triclinic Ti4Sb2Se3S8 (P-1) was studied in r²SCAN+rVV10, where its magnetic moment equals 0.00 μB per atom.
BaCu2O2 (I41/amd) was studied in HSE06 hybrid DFT, where its calculated band gap equals 2.58 eV.
The (1 0 0) surface of cubic ScCu4Al intermetallic (F-43m) was studied in r2SCAN meta-GGA (remark: on the Sc side of (100), C next to Sc, H to Cu and Sc), where its energy of CH4's fragments side by side in r2SCAN equals -0.35 eV.
Within r²SCAN+rVV10, In3GaSe3 (Pnnm) is found to have a magnetic moment of 0.00 μB per atom.
Within r2SCAN meta-GGA, tetragonal ordered Hg0.625Cd0.125Zn0.25S (P-42m) is found to have a shear modulus of 19 GPa and a Young's modulus of 51 GPa.
Within DFT (PBEsol), a (10-10)-oriented hexagonal InNi2 surface (P63/mmc) (spin polarisation off) (remark: perhaps lowered by a distortion) is found to have a surface energy of 1.45 J/m².
NdZnAsO (P4/nmm) (gap: HSE06, wavelength: 589, thickness: 500) was studied in r²SCAN with independent particles and HSE06's gap, where absorption reaches 1 per μm (remark: 1.22 eV above the gap), where its photon energy at which absorption reaches 1 per μm equals 2.83 eV.
tetragonal SrCuMg30O32 (strontium copper magnesium oxide) (P4/mmm) was studied in r²SCAN+U, where its density equals 3.77 g/cm³ and its energy above competing phases equals 47 meV/atom.
tetragonal TcZr3Ba24O31F (P4mm) was studied in r2SCAN meta-GGA, where its volume equals 20.9 Å³ per atom.
tetragonal CsMg4Sb3 (cesium magnesium antimonide) (P4/mmm) was studied in r²SCAN+rVV10, where its volume equals 31.6 Å³ per atom.
Within HSE06 hybrid DFT, triclinic V2Cr2Tl3RbCl10F2 (P1) is found to have a calculated band gap of 2.95 eV.
Within the study of a defect in HSE06 (with r²SCAN+rVV10's lattice and size correction), a selenium-site vacancy in trigonal MoTeSe (P-3m1) is found to have a defect's acceptor level by HSE06, above the valence-band top of 0.49 eV and a distance of the anion vacancy's deepest level from a band edge, by HSE06 of 0.47 eV.
Within r2SCAN meta-GGA, cubic Fe3Co8Si5 (iron cobalt silicide) (Pm-3m) is found to have a magnetic moment of 1.25 μB per atom.
Within r2SCAN meta-GGA, CaRhO3 (I4/m) is found to have a mean surface energy of the equilibrium shape of 1.33 J/m², a share of the equilibrium shape on its main form of face of 35 %, a flatness of the equilibrium shape of 1, an elongation of the equilibrium shape of 1.16, a sphericity of the equilibrium shape of 0.94 and a formation energy of a 5 nm particle of -1.790 eV per atom.
trigonal PdMnTeO6 (P312) was studied in r²SCAN+U, where its bulk modulus equals 148 GPa.
ZnSi2CN2 (P63mc) was studied in r²SCAN+rVV10, where its volume equals 10.3 Å³ per atom.
Within r2SCAN meta-GGA, NaLiCuP (Pmn21) is found to have a magnetic moment of 0.00 μB per atom.
Within r²SCAN+rVV10, the (0001) surface of rhombohedral NaTaB3 (sodium tantalum boride) (R-3m) is found to have a work function of 3.75 eV.
rhombohedral TaSc6Te7I7 (R32) was studied in optB86b-vdW (remark: the magnetic order is undecided), where its magnetic moment equals 0.10 μB per atom.
rhombohedral Y2Sc2HfN5 (yttrium scandium hafnium nitride) (R-3m) was studied in DFT (PBEsol), where its shear modulus equals 153 GPa and its Young's modulus equals 368 GPa.
Within r2SCAN meta-GGA, orthorhombic AlNb3Si2Sb3 (Pmmn) is found to have a shear modulus of 102 GPa and a Young's modulus of 245 GPa.
Within band alignment in G0W0 (on r²SCAN's bands), the (10-10) surface of hexagonal NaTlF4 (sodium thallium fluoride) (P63mc) is found to have an ionisation energy by G0W0 of 11.12 eV and an electron affinity by G0W0 at the most stable face of 5.45 eV.
Within HSE06 hybrid DFT, Mg2Zn5O7 (Cc) is found to have a calculated least direct gap of 3.15 eV, a density of 4.86 g/cm³ and an energy above competing phases of 23 meV/atom.
tetragonal TiNiPd intermetallic (P4/nmm) was studied in r2SCAN meta-GGA, where its density equals 8.57 g/cm³, its energy above competing phases equals 41 meV/atom, its cohesive energy equals 4.99 eV/atom and its states at Fermi level equals 0.77 per eV per atom.
Within r2SCAN meta-GGA, rhombohedral KAcTe2 (potassium actinium telluride) (R-3m) is found to have an electronic permittivity by r2SCAN of 5.24.
Within the study of doping limits (r²SCAN+rVV10, against HSE06's band edges), anti-Ruddlesden-Popper Sr4Sb2O (I4/mmm) is found to have a p-type doping limit above the valence-band top of -0.38 eV and a n-type doping limit below the conduction-band bottom of -0.69 eV.
Within r2SCAN meta-GGA, Nb2SiC (P63/mmc) is found to have a shear modulus of 117 GPa and a Young's modulus of 298 GPa.
Within r2SCAN meta-GGA, CaLaTh2N4 (P2/m) is found to have a magnetic moment of 0.00 μB per atom.
Within r2SCAN meta-GGA, the (0 0 1) surface of monoclinic Ir9O (iridium oxide) (P21/m) (slab: large) is found to have an adsorption energy of H by r2SCAN of -0.36 eV, an adsorption energy of CH3 by r2SCAN of 0.40 eV and an adsorption energy of H less that of CH3 by r2SCAN of -0.76 eV.
The (100) surface of Sn4O7(NO3)2 (P21) was studied in band alignment in G0W0 (on r²SCAN's bands), where its ionisation energy by G0W0 equals 9.58 eV and its electron affinity by G0W0 at the most stable face equals 6.26 eV.
Experimentally, ReB2 (P63/mmc) has a volume of 9.08 Å³/atom (diffraction). ReB2 (R-3m) was studied in r2SCAN meta-GGA, where its volume equals 9.1 Å³ per atom.
Within r2SCAN meta-GGA, cubic LaCu4Ag intermetallic (F-43m) is found to have a volume of 15.9 Å³ per atom.